crystal; space group; system; functional; remark; result; observed
Nb2O5 (niobium oxide); Pmmn; -; LDA; doubtful: it includes the strain energy of another functional's geometry; relative energy E_rel (reference: I4/mmm structure) -166.5 meV atom⁻¹; -
TaNb3S4Se4; P3m1; +3.6% (0001) biaxial strain; rev-vdW-DF2; doubtful: the average over energy may be far from the value at the Fermi level itself, and can even change the other way; mean density of states in a window of roughly ±0.4 eV centred on E_F 0.692 states/eV per atom; -
α-cristobalite GeO2; P41212; -2.4% biaxial strain in the (001) plane; PET-MAD-S 1.6 (machine-learned potential); -; "energy difference ΔE with respect to the unstrained lattice 2.341 meV atom⁻¹; mean in-plane stress σ_∥ (positive = tensile) -1.105 GPa"; -
B4SbP3; P-43m; +2% (110) biaxial strain; PBE; -; "hole effective mass m_h* harmonically averaged over directions 0.300 m0; energy difference ΔE with respect to the unstrained lattice 11.30 meV atom⁻¹; mean in-plane stress σ_∥ (positive = tensile) 6.708 GPa"; -
AlC6 (aluminum carbide); P6/mmm; -; PBE; -; volume 14.5 Å³ per atom; -
ZnHfP2 (zinc hafnium phosphide); R3m; at 2 GPa; PET-MAD-S 1.6 (machine-learned potential); -; lowest ω_opt(Γ) (< 0 if imaginary) 46.30 cm^-1; -
BiSbSe3; -; free-standing 2D crystal; PBE; -; hole effective mass m_h* harmonically averaged over directions 0.639 m0; -
Mo-Rh-Ni-Al compound Mo2RhNiAl4; R-3m; -; PBE; -; "cell parameter a 4.326 Å; c lattice constant 20.91 Å; theoretical density 6.781 g/cc; mean nearest-neighbour distance 2.588 Å; minimum first-shell distance around Rh 2.551 Å; first-shell Rh bond distance (max.) 2.635 Å"; -
rock-salt PbS; -; -; LDA; -; volume 24.5 Å³ per atom; volume 25.98 Å³/atom (200 K, diffraction)
LiAg2F6 (lithium silver fluoride); P321; -; r²SCAN; -; mean density of states in a window of roughly ±0.2 eV centred on E_F 0.436 states/eV per atom; -
HfSiCSn; P3m1; -; PBE; -; formation energy 0.59 eV per atom; -
CsRbPdIBr5; Imm2; -; r²SCAN; -; "theoretical density 4.510 g/cc; mean nearest-neighbour distance 2.807 Å; cell parameter a 7.670 Å; lattice parameter b 7.762 Å; c lattice constant 10.53 Å; average first-shell bond length around the I site 2.664 Å"; -
Ga5AlN5P; P3m1; at 8 GPa; PBEsol; -; volume 11.9 Å³ per atom; -
ordered AlSe0.75S0.25; P3m1; -; r2SCAN+D3(BJ); -; calculated band gap 1.46 eV; -
ordered W0.5Mo0.5Se2; P-6m2; biaxially strained by +2.4% in the (0001) plane, cell otherwise fixed; PBE+D3(BJ); -; lowest ω_opt(Γ) (< 0 if imaginary) 25.17 cm^-1; -
Sc2InN3; Immm; -; HSEsol; -; calculated band gap 2.19 eV; -